Computed values

1. Cd2MgTe7Zn4 (R3m, No. 160): HSE a-axis length 4.451 Å, c 76.81 Å, ρ 5.306 g/cm3, mean distance to the closest neighbouring atom 2.695 Å, shortest Te nearest-neighbour distance 2.658 Å, distance from tellurium to the furthest atom in its first coordination sphere 2.829 Å
2. FeNiPt2 (I4/mmm, No. 139): GGA-PBEsol a-axis length 3.807 Å, c 7.245 Å, ρ 15.97 g/cm3, mean distance to the closest neighbouring atom 2.627 Å [measured: FeNiPt2 (ferronickelplatinum, P4/mmm): density = 15.39 g/cm³]
3. In5GaAl2Sb8 (Cm): GGA-PBEsol a-axis length 12.83 Å, lattice parameter b 10.71 Å, c 6.672 Å, ρ 6.883 g/cm3, mean distance to the closest neighbouring atom 2.920 Å, interaxial angle β in the conventional cell 118.3 deg
4. CoMn2Sn (F-43m, No. 216): r²SCAN a-axis length 6.208 Å, ρ 7.984 g/cm3, mean distance to the closest neighbouring atom 2.688 Å, shortest Sn nearest-neighbour distance 2.688 Å, distance from tin to the furthest atom in its first coordination sphere 2.688 Å [measured: a = 6.059 Å (polycrystal, powder XRD)]
5. alpha-AgGaO2, +1.5% biaxial strain parallel to (0001): HSE a-axis length 3.047 Å, c 18.48 Å, ρ 7.027 g/cm3, mean distance to the closest neighbouring atom 2.036 Å, shortest Ag nearest-neighbour distance 2.095 Å, distance from silver to the furthest atom in its first coordination sphere 2.095 Å [measured: unstrained AgGaO2 (3-layer polytype, R-3m): a = 2.989, c = 18.523 Å (powder XRD)]
6. CuSn2O3 (P4mm), -1.5% uniaxial strain along [110]: r2SCAN+D3(BJ) a-axis length 3.779 Å, c 13.30 Å, ρ 6.101 g/cm3, mean distance to the closest neighbouring atom 2.071 Å, shortest Sn nearest-neighbour distance 2.193 Å, distance from tin to the furthest atom in its first coordination sphere 2.230 Å
7. Mo2Re2SSe7 (Cm), +0.8% uniaxial strain along [001]: r2SCAN+D3(BJ) a-axis length 26.50 Å, lattice parameter b 3.211 Å, c 5.824 Å, ρ 7.892 g/cm3, mean distance to the closest neighbouring atom 2.479 Å, shortest S nearest-neighbour distance 2.348 Å
8. As3CsMg2Zn2 (Pmmm, No. 47): r²SCAN a-axis length 4.211 Å, lattice parameter b 4.412 Å, c 10.80 Å, ρ 4.445 g/cm3, mean distance to the closest neighbouring atom 2.714 Å
9. HfRh5 (Cmmm, No. 65), -1.5% biaxial strain parallel to (100): r²SCAN a-axis length 3.925 Å, lattice parameter b 11.56 Å, c 3.812 Å, ρ 13.30 g/cm3, mean distance to the closest neighbouring atom 2.689 Å, shortest Hf nearest-neighbour distance 2.736 Å
10. CaMn2O5 (Pmmn, No. 59): r²SCAN a-axis length 3.737 Å, lattice parameter b 11.63 Å, c 3.798 Å, ρ 4.628 g/cm3, mean distance to the closest neighbouring atom 1.899 Å, shortest O nearest-neighbour distance 1.769 Å
11. GdAl2 (Fd-3m): GGA-PBEsol a-axis length 7.832 Å, ρ 5.841 g/cm3, mean distance to the closest neighbouring atom 2.928 Å [measured: a = 7.9 Å (powder), density = 5.689 g/cm³ (X-ray density)]
12. AlCu2GaS2Se2 (C2, No. 5): r²SCAN a-axis length 7.706 Å, lattice parameter b 10.79 Å, c 5.438 Å, ρ 4.621 g/cm3, mean distance to the closest neighbouring atom 2.315 Å, interaxial angle β in the conventional cell 134.9 deg
13. CrPRu (Pnma, No. 62), at p = 7.5 GPa: r²SCAN a-axis length 6.074 Å, lattice parameter b 3.729 Å, c 6.831 Å, ρ 7.902 g/cm3, mean distance to the closest neighbouring atom 2.344 Å, shortest P nearest-neighbour distance 2.264 Å
14. Ga4In2S5Se (Cm, No. 8): r2SCAN+D3(BJ) a-axis length 19.13 Å, lattice parameter b 3.695 Å, c 9.103 Å, ρ 4.374 g/cm3, mean distance to the closest neighbouring atom 2.389 Å, interaxial angle β in the conventional cell 118.1 deg
15. AgF6PtRb (P312, No. 149): r²SCAN a-axis length 6.025 Å, ρ 4.842 g/cm3, mean distance to the closest neighbouring atom 2.104 Å
16. Mo3Pt2 (P63/mmc, No. 194): GGA-PBEsol a-axis length 3.863 Å, c 13.71 Å, ρ 12.71 g/cm3, mean distance to the closest neighbouring atom 2.593 Å
17. C4H9Cl2F3O3PSSb (P21/c): r2SCAN+D3(BJ) a-axis length 10.58 Å, c 12.10 Å, ρ 2.177 g/cm3, mean distance to the closest neighbouring atom 1.383 Å, interaxial angle β in the conventional cell 114.4 deg
18. As2CoMn2Rh (Pm, No. 6): GGA-PBE a-axis length 6.258 Å, lattice parameter b 3.625 Å, c 11.00 Å, interaxial angle β in the conventional cell 90.60 deg
19. Co5Pd4 (I4/mmm, No. 139), spin polarization neglected: GGA-PBEsol a-axis length 7.711 Å, c 3.664 Å, ρ 10.98 g/cm3, mean distance to the closest neighbouring atom 2.439 Å
20. MgSn3O4 (P4mm): r2SCAN+rVV10 a-axis length 3.820 Å, c 19.00 Å, ρ 5.322 g/cm3, mean distance to the closest neighbouring atom 2.123 Å
21. C20H17N3O3 (P1, No. 1): HSE06+D3 a-axis length 5.510 Å, lattice parameter b 8.875 Å, c 9.346 Å, ρ 1.377 g/cm3, mean distance to the closest neighbouring atom 1.137 Å, shortest H nearest-neighbour distance 1.054 Å [measured: a = 5.707, b = 8.886, c = 9.503 Å (single crystal, 293 K, single-crystal X-ray diffraction, on the paper's own axes)]
22. HfO4Ti (Pmmn, No. 59): r²SCAN a-axis length 3.456 Å, lattice parameter b 3.496 Å, c 10.32 Å, ρ 7.732 g/cm3, mean distance to the closest neighbouring atom 1.974 Å [measured: HfO4Ti (Pbcn): density = 7.21 g/cm³]
23. Sn6S2PoTe3 (C2/m), +0.75% uniaxial strain along [010]: r²SCAN a-axis length 7.545 Å, lattice parameter b 13.58 Å, c 7.605 Å, ρ 6.223 g/cm3, mean distance to the closest neighbouring atom 2.935 Å, shortest Po nearest-neighbour distance 3.186 Å
24. Y3SnC (Pm-3m): r²SCAN a-axis length 4.887 Å, ρ 5.656 g/cm3, mean distance to the closest neighbouring atom 2.646 Å
25. F6IrMg (R-3, No. 148): r²SCAN (remark: doubtful: two programs disagree under PBEsol) a-axis length 5.025 Å
26. Co6IrNi5 (Cmmm, No. 65): r²SCAN a-axis length 3.564 Å, lattice parameter b 10.28 Å, c 7.233 Å, ρ 10.52 g/cm3, mean distance to the closest neighbouring atom 2.449 Å
27. AlCo5 (P-62m, No. 189), at p = 4 GPa: GGA-PBEsol a-axis length 4.268 Å, c 3.997 Å, ρ 8.468 g/cm3, mean distance to the closest neighbouring atom 2.446 Å, shortest Al nearest-neighbour distance 2.464 Å, distance from aluminum to the furthest atom in its first coordination sphere 2.470 Å
28. C3H6NSb (C2/c), at 1 GPa: r2SCAN+D3(BJ) a-axis length 10.60 Å, lattice parameter b 6.034 Å, c 15.73 Å, ρ 2.497 g/cm3, mean distance to the closest neighbouring atom 1.195 Å, shortest H nearest-neighbour distance 1.085 Å [measured: C3H6NSb (C2/c): a = 11.313, b = 6.175, c = 16.701 Å (single crystal, 173 K, single-crystal X-ray diffraction, on the paper's own axes)]
29. monoclinic CaGe2O5, at p = 16 GPa: r²SCAN a-axis length 6.254 Å, lattice parameter b 8.611 Å, c 6.639 Å, ρ 5.292 g/cm3, mean distance to the closest neighbouring atom 1.808 Å, shortest Ca nearest-neighbour distance 2.251 Å [measured: CaGe2O5 (phase not stated) at ambient pressure: density = 4.86 g/cm³]
30. CuLaPdZn (R3m, No. 160): r²SCAN a-axis length 4.359 Å, c 14.62 Å, ρ 7.752 g/cm3, mean distance to the closest neighbouring atom 2.667 Å, shortest Pd nearest-neighbour distance 2.586 Å, distance from palladium to the furthest atom in its first coordination sphere 3.134 Å
31. Mn16SnGe (C2/m): r²SCAN a-axis length 8.331 Å, lattice parameter b 7.555 Å, c 7.073 Å, ρ 8.812 g/cm3, mean distance to the closest neighbouring atom 2.327 Å, interaxial angle β in the conventional cell 115.0 deg
32. TaSe2 (P-6m2), +4.5% biaxial strain in the (0001) plane: r2SCAN+D3(BJ) a-axis length 3.607 Å, c 25.09 Å, ρ 7.963 g/cm3, mean distance to the closest neighbouring atom 2.633 Å, shortest Se nearest-neighbour distance 2.630 Å, distance from selenium to the furthest atom in its first coordination sphere 2.636 Å [measured: unstrained TaSe2 (4H(a), P-6m2): a = 3.43, c = 25.55 Å; unstrained TaSe2 (4Ha, P-6m2): density = 8.665 g/cm³]